When CdF2 (space group P6222) is calculated with PET-MAD-S 1.6 (machine-learned potential), the average volume per atom is 31.4 Å³ per atom. Measurements on CdF2 (Fm-3m) find a volume of 13.03 Å³/atom (diffraction).

We ran PET-OMat-S (machine-learned potential) on Rb3FeF6 (space group I4/mmm) and found that its average volume per atom is 20.7 Å³ per atom.

When Cu3Au5 (space group I4/mmm) is calculated with PBEsol, the average volume per atom is 15.0 Å³ per atom.

When WMo (space group R-3m) (at 3 GPa) is calculated with PBE, the average volume per atom is 16.1 Å³ per atom.

We ran MACE-MPA-0 (machine-learned potential) on MnFe3Ni3Co (space group Pmm2) (at 9 GPa) and found that its average volume per atom is 11.0 Å³ per atom.

When GaAlN2 (space group P3m1) is calculated with SevenNet-l3i5+D3(BJ) (machine-learned potential), the average volume per atom is 10.9 Å³ per atom.

We ran PBEsol on BaMoO3 (space group Cmcm) and found that its average volume per atom is 13.7 Å³ per atom.

When TaGeSi (space group I4mm) is calculated with PBEsol, the average volume per atom is 15.1 Å³ per atom.

When Ba3HfTi2O9 (space group Amm2) is calculated with SevenNet-l3i5+D3(BJ) (machine-learned potential), the average volume per atom is 13.7 Å³ per atom.

We ran SevenNet-l3i5 (machine-learned potential) on MgAlCH (space group P4/mmm) and found that its average volume per atom is 9.6 Å³ per atom.

When NaNbO3 (space group R3c) is calculated with MACE-MPA-0 (machine-learned potential), the average volume per atom is 12.6 Å³ per atom. When it is measured, the volume is 11.93 Å³/atom (84 K, diffraction).

When YScO3 (space group R32) is calculated with SevenNet-0 (machine-learned potential), the average volume per atom is 13.5 Å³ per atom.